Compound  Symmetry  System  Method  Remark  Result  observed
Hf2ZrNbO8  No. 38  -  DFT-PBEsol  -  length of lattice vector a 3.560 angstrom; length of lattice vector b 7.124 angstrom; c lattice constant 10.21 angstrom; mass density 8.585 g/cm³; mean nearest-neighbor separation 2.057 angstrom  -
AgBiNH  No. 160  -  rev-vdW-DF2  -  electron band mass 0.39 m₀  -
Al3Ni2  No. 123  cell parameters taken from Fe3Ni2  revTPSS  -  D(E) averaged from about 0.2 eV below to about 0.2 eV above EF 0.377 states/eV per atom  -
fluorite CdF2  -  (111) in-plane biaxial strain of +2.4%  PET-OMat-S+D3(BJ) (machine-learned potential)  -  E(ε) − E(0) 4.098 meV atom⁻¹; direction-averaged in-plane stress σip (positive for tension) 2.043 GPa  -
TiSeTe  -  nanosheet  DFT (r2SCAN)  doubtful: it includes the strain energy of another functional's geometry  formation enthalpy -0.92 eV atom⁻¹  -
fluorite-type AuAl2  -  -0.75% uniaxial strain parallel to [001]  DFT-PBE  -  mean atomic volume 18.6 Å³/atom  unstrained AuAl2 (Fm-3m): volume = 18.00 Å³/atom (diffraction)
Sn2Pt2S7Se  P3m1  -  DFT (LDA)  doubtful: it includes the strain energy of another functional's geometry  formation enthalpy -0.48 eV atom⁻¹  -
Ga5PAs4  I-4m2  -  DFT-PBEsol  -  mh* (harmonic average over directions) 0.098 m₀  -
GdFeO3-type SrRuO3  -  -1% uniaxial strain parallel to [001]  DFT-PBEsol  -  length of lattice vector a 5.525 angstrom; length of lattice vector b 7.822 angstrom; c lattice constant 5.478 angstrom; mass density 6.641 g/cm³; mean nearest-neighbor separation 2.071 angstrom; minimum distance from O to its nearest neighbors 1.976 angstrom  SrRuO3 (orthorhombic GdFeO3-type perovskite, Pnma): a = 5.53, b = 5.57, c = 7.85 Å (300 K, Pbnm setting, on the paper's own axes); unstrained SrRuO3 (orthorhombic perovskite, Pnma): density = 6518 kg/m³
Li3Fe3MnO8  No. 166  -  PBE+U  -  length of lattice vector a 5.934 angstrom; c lattice constant 14.68 angstrom  -
KLaSiS4  No. 11  -1% uniaxial strain parallel to [100]  MACE-MPA-0 (machine-learned potential)  -  mean atomic volume 26.7 Å³/atom  -
NbN  No. 109  -  LAK  -  mean atomic volume 11.4 Å³/atom  NbN (Fm-3m): volume = 10.57 Å³/atom (diffraction)
GaP  -  nanosheet  DFT-PBE  -  electron affinity (EA) 4.12 eV  -
CsNaSn2Cl6  No. 123  -  DFT-PBEsol  -  mean atomic volume 32.9 Å³/atom  -
ordered RuGe0.25Si0.75  No. 146  -  PET-OMAD-S (machine-learned potential)  -  mean atomic volume 13.2 Å³/atom  -
Sr3Mn2O8  No. 166  -  PET-OMat-S (machine-learned potential)  -  compression modulus 78 GPa  -
ordered HgS0.5Se0.5  No. 156  (0001) in-plane biaxial strain of +2.4%  DFT-PBEsol  -  length of lattice vector a 4.356 angstrom; c lattice constant 6.814 angstrom; mass density 7.596 g/cm³; mean nearest-neighbor separation 2.604 angstrom; minimum distance from Hg to its nearest neighbors 2.574 angstrom; d_max from Hg to its first coordination shell 2.687 angstrom  -
Y2ScGaN4  No. 99  cell parameters taken from Y2ScInN4  DFT-PBEsol  -  mh* (harmonic average over directions) 0.346 m₀  -
La2Bi  I4/mmm  -  DFT-PBEsol  -  mass density 8.239 g/cm³; mean nearest-neighbor separation 3.323 angstrom; length of lattice vector a 4.626 angstrom; c lattice constant 18.34 angstrom; mean radius of the first coordination shell around the lanthanum site 3.352 angstrom  -
Ni2AlFe  No. 123  cell parameters taken from Ni2MnFe  PW91  -  D(E) averaged from about 0.2 eV below to about 0.2 eV above EF 0.745 states/eV per atom; average Fermi velocity 3.340 10⁵ m/s; spin polarization near EF -43.64 %; largest single-site spin moment (m_max) 2.763 μB  -
PbSrZr2O6  No. 123  -  DFT-PBE  -  theoretical bandgap 3.04 eV  -
Ga4TeSeS2  P3m1  -  PET-MAD-S 1.6+D3(BJ) (machine-learned potential)  -  frequency of the lowest Γ-point optical mode (negative values denote imaginary frequencies) 20.12 cm⁻¹  -
ordered Ga0.5Al0.5N  No. 156  -  DFT-PBEsol  -  length of lattice vector a 3.146 angstrom; c lattice constant 5.096 angstrom; mass density 4.741 g/cm³; mean nearest-neighbor separation 1.909 angstrom  -
Ta2W2TiC5  No. 139  -  AM05  doubtful: it includes the strain energy of another functional's geometry  formation enthalpy -0.40 eV atom⁻¹  -